Simulation summary

## ZnLaNi2As2 (P-3m1)
BLYP results
density of states within about 0.2 eV of the Fermi level: 0.736 states/eV per atom

## 1T-HfS2 (P-3m1), uniaxial [11-20] strain of -3%
QSGW results
calculated band gap: 1.99 eV
experiment: unstrained HfS2 (P-3m1): band gap 1.96 eV

## TaWMo4 (P-3m1)
PET-OMat-S (machine-learned potential) results
volume: 16.2 Å³ per atom

## trigonal BaSi2, uniaxial [11-20] strain of -1.6%
r2SCAN meta-GGA results
lattice constant a: 4.057 Å
lattice constant c: 5.395 Å
density: 4.224 g/cm³
mean distance to the nearest neighbour: 2.719 Å
shortest distance from Ba to its first shell of neighbours: 3.309 Å
longest distance from Ba to its first shell of neighbours: 3.316 Å
experiment: BaSi2 (high-pressure form, EuGe2 type, P-3m1): a = 4.047, c = 5.33 Å (X-ray diffraction), density 4.26 g/cm³

## delafossite CuGaO2 (R-3m), +1.6% uniaxial strain along [0001]
DFT-LDA results
volume: 10.6 Å³ per atom
experiment: unstrained CuGaO2 (R-3m): volume 11.32 Å³/atom (diffraction)

## Li2SnSe3 (Imm2)
GGA-PBEsol results
bulk modulus: 29 GPa

## Ta3Mo2 (I4/mmm)
PET-OMat-S (machine-learned potential) results
bulk modulus: 215 GPa

## Ti3RhNi2 (P4/mmm)
r2SCAN meta-GGA results
density: 7.290 g/cm³
mean distance to the nearest neighbour: 2.584 Å
lattice constant a: 2.991 Å
lattice constant c: 9.266 Å
mean distance from the Ti site to its first shell of neighbours: 2.759 Å

## HfTi2S6 (P-31m)
DFT-LDA results
volume: 18.4 Å³ per atom

## Ta2Ni (Fmmm)
r2SCAN meta-GGA results
remark: without LO-TO splitting
highest zone-center phonon frequency: 225 cm⁻¹

## Li2ZnSnSe2Te2 (C2), with the lattice vectors of Li2CdSnSe2Te2
GGA-PBEsol results
remark: doubtful
mean electronic relative permittivity: 8.104
long-wavelength refractive index (mean over directions): 2.847

## Y2GeSe (R-3m)
TPSS results
density of states within about 0.4 eV of the Fermi level: 0.258 states/eV per atom

## ZnO, biaxial ε∥ = -3%, (10-10) plane
GGA-PBEsol results
lowest optical phonon at the zone centre (negative if imaginary): 82.49 cm⁻¹

## Sn5Si7 (Cm)
SG4 results
density of states within about 0.4 eV of the Fermi level: 0.149 states/eV per atom

## ZrPtGe (F-43m), at 6 GPa
GLLB-SC results
calculated smallest direct gap: 2.311 eV

## Hf2ZnN (R-3m), +2.4% biaxial strain in the (0001) plane
HSE06 hybrid DFT results
lowest optical phonon at the zone centre (negative if imaginary): 113.0 cm⁻¹

## GaAl2P2As (Imm2)
r2SCAN meta-GGA results
calculated smallest direct gap: 1.968 eV

## Cu5In (C2/m)
PET-MAD-S 1.6 (machine-learned potential) results
formation energy: 0.04 eV per atom

## perovskite Ti3AlC
GGA-PBEsol results
bulk modulus: 163 GPa
experiment: bulk modulus 140.4 GPa (powder)

## CaLaMg4 (Immm)
HSE06 hybrid DFT results
remark: without LO-TO splitting
highest zone-center phonon frequency: 236 cm⁻¹

## In2CuGa3O6 (C2/m)
HSE06 hybrid DFT results
volume: 12.2 Å³ per atom

## AgSn2Sb (R3m)
HSE06 hybrid DFT results
density of states within about 0.2 eV of the Fermi level: 0.447 states/eV per atom
mean Fermi velocity: 8.553 10⁵ m/s

## PdAlO2 (R-3m)
r²SCAN+rVV10 results
volume: 10.3 Å³ per atom

## Sn2Ge4SiC (Fmm2), uniaxial [001] strain of +0.8%
r2SCAN meta-GGA results
density of states within about 0.2 eV of the Fermi level: 0.029 states/eV per atom
energy relative to the unstrained cell: 0.445 meV/atom
uniaxial stress, positive in tension: 0.820 GPa